According to PBEsol, Si$_3$Al$_5$ [Cmmm, no. 65] has a cell volume per atom of 15.3 Å3/atom. At the MACE-MPA-0 (machine-learned potential) level, LaAgAlIn intermetallic [F$\bar{4}$3m, no. 216] shows a polycrystalline longitudinal elastic wave velocity v$_l$ of 3.460 km/s, an aggregate shear-wave velocity V$_S$ of 1.576 km/s and an elastic-constant Debye temperature T$_D$ of 185.3 K. At the HSE06 level, Ag2Al2STe3 [C2] shows a ΔE$_f$ of -0.58 eV/atom. At the PBEsol level, Ca$_2$AuBi intermetallic [Fm$\bar{3}$m, no. 225] (-0.75% (001) biaxial strain) shows a computed E$_g$ of 0.00 eV. At the PET-OMAD-S (machine-learned potential) level, the titanium molybdenum tantalum silicide TiMo$_2$TaSi$_4$ [Pmm2, no. 25] (+1.5% uniaxial strain parallel to [010]) shows a cell volume per atom of 14.7 Å3/atom. At the r²SCAN level, MnCaSi$_2$O$_6$ [R$\bar{3}$, no. 148] (-2% uniaxial strain parallel to [11$\bar{2}$0]) shows a net magnetic moment μ of 0.50 μB/atom. At the r2SCAN+D3(BJ)-ATM level, the lutetium gallium aluminum oxide LuGaAl$_2$O$_6$ [R3m, no. 160] shows an ε$_∞$ (isotropic average) of 3.610, a mean long-wavelength refractive index of 1.900 and a Δn (n$_e$ − n$_o$) of -0.049. In the lab, unstrained CuCd2InSe4 (alloy, F-43m) shows a band gap of 1.05 eV. At the HSE06 level, the copper cadmium indium selenide CuCd$_2$InSe$_4$ [Cm, no. 8] (+1% (010) biaxial strain) shows a computed E$_g$ of 0.64 eV. According to LDA, NbMoCuAl5 [Pmm2] has a DOS within ~0.2 eV of E$_F$ of 0.334 states/eV per atom. According to HSE06, SrHN [I4mm, no. 107] has a computed minimum direct band gap of 3.051 eV. At the rev-vdW-DF2 level, In3TeSeS [P3m1] shows a computed E$_g$ of 0.00 eV. According to GFN1-xTB (tight binding), the platinum sulfide PtS [P4$_2$/m, no. 84] ((001) plane strained biaxially by +1.5%, remaining dimensions unchanged) has a lowest zone-centre optic mode frequency (negative when imaginary) of 55.79 cm^-1.